{"formula": "Ba4Bi2RhIrO10", "sg": "P-1", "xc": "r2SCAN", "volume [Å³/atom]": 16.4}
{"formula": "In2O(NH)(OH)Cl (100) surface", "sg": "P2_1", "xc": "r²SCAN+rVV10", "semilocal ionisation energy [eV]": 7.72, "semilocal electron affinity [eV]": 5.84}
{"formula": "KBaBi", "sg": "P6_3/mmc", "xc": "r²SCAN+rVV10", "magnetic moment [μB/atom]": 0.00}
{"formula": "ThCo3", "sg": "R-3m", "xc": "r2SCAN", "bulk modulus [GPa]": 105}
{"formula": "Zr8CN2", "sg": "C2/m", "xc": "r2SCAN", "formation energy [eV/atom]": -0.88}
{"formula": "uzonite (As4S5)", "case": "(11-2)-oriented surface", "xc": "r²SCAN+rVV10", "surface energy [J/m2]": 0.18}
{"formula": "GaB4As5 (001) surface", "sg": "C2", "xc": "r²SCAN+rVV10", "remark": "may be polar", "surface energy [J/m2]": 1.31}
{"formula": "orthorhombic GeSe", "xc": "HSE06", "calculated band gap [eV]": 1.36, "experiment": "band gap = 1.14 eV (orthorhombic, single crystal)"}